Ga5N2As2Sb in R3m, no. 160; PET-OMAD-S (machine-learned potential); atomic volume 18.7 Å3/atom
Co3Ag2Al in C2/m; EAM (force field); bulk modulus K 141 GPa
NbReSSe3 in P3m1, no. 156; r2SCAN+D3(BJ) (remark: doubtful: the cells may be in different spin or electronic states, so their differences needn't come from the stated change); net spin moment 0.17 μB/atom
Al2Se2Te in I41md, no. 109; WC; directional harmonic mean hole mass ⟨1/m_h*⟩⁻¹ 1.504 m0
Ag2HgPbS2TeSe in P1, no. 1; MACE-MPA-0 (machine-learned potential); Hill shear modulus 7.48 GPa; VRH Young's modulus 21.12 GPa; Poisson's ratio (Voigt–Reuss–Hill average) 0.413; longitudinal wave velocity of the polycrystalline aggregate 2.816 km/s; isotropic aggregate V_S 1.087 km/s; elastic-constant Debye temperature T_D 119.0 K
LuAlSi2O7 in C2; r²SCAN; lowest zone-center optical phonon frequency (negative if imaginary) 86.89 1/cm; orientationally averaged electronic relative permittivity ε_r,∞ 3.083; directionally averaged long-wavelength refractive index 1.756
VSe in P63/mmc, no. 194, biaxially strained by -0.8% in the (0001) plane; r²SCAN (remark: not the ground state); cell parameter a 3.759 Å; c 6.238 Å; volumetric mass density 5.654 g cm⁻³; average nearest-neighbor distance 2.672 Å; minimum first-shell distance around V 2.672 Å; longest V bond length in the first coordination shell 3.119 Å; vs lab value: unstrained VSe (NiAs type, P63/mmc): a = 3.58, c = 5.98 Å
rock-salt CdO, ε_[001] = -1.6%, uniaxial; r²SCAN; atomic volume 13.0 Å3/atom; vs lab value: unstrained CdO (Fm-3m): volume = 12.95 Å³/atom (diffraction)